First-principles data

compound; space group; theory; remark; result; experimental value
RuCa3; Cmcm, #63; r2SCAN+rVV10; -; nearest neighbours (Ca–Ru) 2.84 Å; -
C15H13IN2OS; P-1; r2SCAN+rVV10; -; "hole mass (at 9° from the normal to the ac plane) 4.1 m_e; hole mass (at 15° from a) 7.3 m_e; hole mass (at 14° from c) 22 m_e"; -
PtIr3Sr2Sb4; P-4m2, #115; DFT-r2SCAN; -; "states at the Fermi level per eV per atom of its element (Sr 4d) 0.34; states at the Fermi level per eV per atom of its element (Ir 5d) 0.57; states at the Fermi level per eV per atom of its element (Pt 5d) 0.39; states at the Fermi level per eV per atom of its element (Sb 5s) 0.028; states at the Fermi level per eV per atom of its element (Sb 5p) 0.34"; -
ZrNi; Pmma; DFT-r2SCAN; -; energy of formation -0.38 eV/atom; ZrNi (Cmcm): formation enthalpy -101 kJ/mol (298 K, direct synthesis calorimetry)
Ga2TeS2; I41md; r2SCAN+rVV10; -; "computed least direct gap slope with log volume 0.62 eV; hydrostatic bulk modulus 32.6 GPa"; -
Zn8V; I4/mmm, #139; DFT-r2SCAN; -; "mean Bader charge (V) 0.81 e; mean Bader charge (Zn) -0.10 e"; -
NpAcN3; R-3c, #167; DFT-r2SCAN; -; density 10.9 g/cm³; -
Sn2HgMgAs4; I-4, #82; r2SCAN+rVV10; -; "bulk over shear modulus 2.30; longitudinal sound speed 3.95 km/s; transverse sound speed 2.07 km/s; mean sound speed 2.32 km/s; Debye temperature 228 K; minimum lattice thermal conductivity 0.49 W/(m K)"; -
LaIrPtAl5; Imm2; DFT-r2SCAN; -; energy of formation -0.92 eV/atom; -
δ-CdI2O6; -; r2SCAN+rVV10; -; "energy above hull 6 meV/atom; cohesive energy 3.02 eV/atom; density 5.51 g/cm³; formation energy with spin-orbit coupling -0.633 eV/atom"; CdI2O6 (phase not stated): density 6.48 g/cm³ (298 K)
Ba2Pd4ZnGe3; P-4m2; DFT-r2SCAN; -; "mean Bader basin volume (Ba) 24.5 Å³; mean Bader basin volume (Pd) 21.7 Å³; mean Bader basin volume (Zn) 15.7 Å³; mean Bader basin volume (Ge) 19.5 Å³"; -
Zn2Au4Sr2Ba3; P-3m1, #164; r2SCAN+rVV10; metallic, and in good metals electrons carry most of the heat; "bulk over shear modulus 3.35; longitudinal sound speed 2.49 km/s; transverse sound speed 1.15 km/s; mean sound speed 1.29 km/s; Debye temperature 121 K; minimum lattice thermal conductivity 0.26 W/(m K)"; -
hexagonal GeSb2Te4; -; HSE06+SOC; -; "hole mass in the heaviest direction 0.62 m_e; hole density of states mass 0.10 m_e; effective density of valence states at 300 K 8.3e+17 per cm³"; -
Ga3Ag8; C2/m, #12; DFT-r2SCAN; -; "permittivity at 633 nm (ε1) -16; permittivity at 633 nm (ε2) 14"; -
Ta2NiO6; P321, #150; r2SCAN+U; -; "sizes of spin moments (with spin-orbit coupling, Ni) 1.69 μB; net spin moment (with spin-orbit coupling) 0.67 μB per formula unit"; -
Ga3Mg6Ba2; P-62m, #189; DFT-r2SCAN; -; "plasma frequency 3.19 eV; rms Fermi velocity 4.12 ×10⁵ m/s; resistivity times mean free path 21.1 ×10⁻¹⁶ Ω m²; lowest plasma frequency 2.26 eV; highest plasma frequency 4.51 eV; resistivity times mean free path along best axis 11.0 ×10⁻¹⁶ Ω m²"; -
Al2Zn3Au8; Cmmm, #65; DFT-r2SCAN; -; states at the Fermi level 0.30 per eV per atom; -
CoFeSc4; P4/mmm, #123; DFT-r2SCAN; -; "unscreened plasma energy of free electrons 3.45 eV; least unscreened plasma energy over polarisations 3.08 eV; lowest plasmon 12.78 eV; plasmonic quality −ε1/ε2 at 633 nm 0.20; sunlight absorbed by an opaque piece 48 %; daylight through a 10 nm film 32 %"; -
V2SrBa2O8; R3m, #160; DFT-r2SCAN; -; "shear modulus 31.6 GPa; Young's modulus 84.1 GPa; Poisson ratio 0.33; density 4.96 g/cm³; hydrostatic bulk modulus 80.6 GPa; universal anisotropy index 0.32"; -
superfluorous phase B (Mg10Si3O14F4); -; DFT-r2SCAN; -; "mean Bader basin volume (Mg) 4.5 Å³; mean Bader basin volume (Si) 2.8 Å³; mean Bader basin volume (O) 14.0 Å³; mean Bader basin volume (F) 13.2 Å³"; -
Ag3Cl3F2; Cm, #8; DFT-r2SCAN; -; "electrons per atom (filled shells, Ag 4d) 9.6; band centre from the valence band top (filled shells, Ag 4d) -2.74 eV; electrons per atom (filled shells, Cl 3p) 5.4; band centre from the valence band top (filled shells, Cl 3p) -3.19 eV; electrons per atom (filled shells, F 2p) 5.7; band centre from the valence band top (filled shells, F 2p) -3.14 eV"; -
Zn4Ag5; I4/mmm, #139; DFT-r2SCAN; -; "nearest neighbours (Zn–Zn) 2.68 Å; nearest neighbours (Ag–Zn) 2.70 Å"; -
Rh2Na2GeSe6; C2/m, #12; DFT-r2SCAN; -; "field gradient Vzz (Na) -0.32 ×10²¹ V/m²; field gradient's asymmetry (Na) 0.22; quadrupole coupling size (Na) 0.795 MHz; highest NQR line (Na) 0.401 MHz; field gradient Vzz (Rh) 2.46 ×10²¹ V/m²; field gradient's asymmetry (Rh) 0.38"; -
Hf4C2O; C2/m, #12; DFT-r2SCAN; -; volume 13.9 Å³/atom; -